DFT results

Q: What does GGA-PBEsol give for K5PtCuO2 (P4/mmm) (on the lattice of K5PtAuO2)?
A: The calculated band-gap energy is 0.0 eV.

Task: estimate the r2SCAN meta-GGA result for MnCrF6 (R-3, rhombohedral) (lattice parameters set to CdCrF6 values).
Answer: total magnetic moment per atom 0.9 μ_B/atom

Task: estimate the PET-OMAD-S (machine-learned potential) result for NaLuTe2 (P3m1, trigonal) (P3m1 ordering, 38% unlike pairs).
Answer: bulk modulus K 29 GPa

Task: estimate the rev-vdW-DF2 result for C22H18O2 (P-1, triclinic) (external pressure of 1 GPa) (remark: doubtful).
Answer: orientationally averaged effective hole mass (harmonic average) 3.427 m_e

Q: What does optB88-vdW give for LiNbRhAl (F-43m, cubic)?
A: The arithmetic mean of the Voigt and Reuss shear moduli is 80.31 GPa, the Hill-averaged Young's modulus is 204.8 GPa, the C11 is 216.8 GPa, the C12 is 119.2 GPa, the C44 is 112.2 GPa and the ν (Hill average) is 0.275.

Q: What does HSE06 hybrid DFT give for Co2OS (Pmmn, orthorhombic) (lattice parameters set to Mg2OS values)?
A: The largest atomic spin magnetic moment is 2.574 μB.

Task: estimate the SevenNet-0 (machine-learned potential) result for MgRhCo2C (P4/mmm, tetragonal).
Answer: formation energy per atom -0.2 eV per atom

Task: estimate the AM05+U result for half-Heusler YNiSb.
Answer: vL (polycrystal) 4.918 km/s, isotropic aggregate VS 2.835 km/s and Debye temperature from elastic constants 344.8 K

Task: estimate the GGA-PBEsol result for CsNa2PO4 (I-42m, tetragonal).
Answer: arithmetic mean of the Voigt and Reuss shear moduli 22.72 GPa, Hill-averaged Young's modulus 58.98 GPa, C11 92.47 GPa, C12 36.63 GPa and C13 30.74 GPa

Q: What does DFT-LDA give for Pb2HgO2Cl2 (C2/m, monoclinic) (under biaxial strain of +2.4% in the (010) plane)?
A: The strong-absorption onset (α = 10 μm⁻¹) is 3.044 eV, the reflectivity at 589 nm is 20.50 %, the real part of the complex refractive index at 589 nm is 2.655, the 589 nm extinction coefficient is 0.000, the real part of the complex refractive index at 193 nm is 2.206 and the 193 nm extinction coefficient is 1.631.

Task: estimate the r2SCAN+D3(BJ) result for C22H18Cl2N2Pd (P-1) (remark: doubtful: two programs disagree under rVV10).
Answer: lattice parameter b 7.045 Å
Measurements on it find a = 6.586, b = 7.314, c = 10.724 Å (single crystal, 200 K, single-crystal X-ray diffraction, on the paper's own axes).

Task: estimate the r2SCAN meta-GGA result for MoO2 (Pa-3, cubic).
Answer: calculated band-gap energy 0.0 eV